Computed values

Within PET-OMat-S (machine-learned potential), CoPt$_{8}$ in No. 139 (P = 15 GPa) (remark: without LO-TO splitting) is found to have a highest phonon wavenumber at q = 0 (without LO–TO splitting) of 199 cm⁻¹.

Within PBEsol, TiPd$_{4}$ in No. 87 (remark: without LO-TO splitting) is found to have a highest phonon wavenumber at q = 0 (without LO–TO splitting) of 201 cm⁻¹.

Cu$_{2}$ZnSiS$_{2}$Se$_{2}$ in No. 42 (P = 6 GPa) was studied in HSE06 (remark: without LO-TO splitting), where its highest phonon wavenumber at q = 0 (without LO–TO splitting) equals 511 cm⁻¹.

Experimentally, EuC2 (C2/c) has a highest zone-centre phonon of 1837 cm⁻¹ (powder, Raman). europium dicarbide (EuC$_{2}$) in No. 139 was studied in PET-OMat-S (machine-learned potential) (remark: without LO-TO splitting), where its highest phonon wavenumber at q = 0 (without LO–TO splitting) equals 1749 cm⁻¹.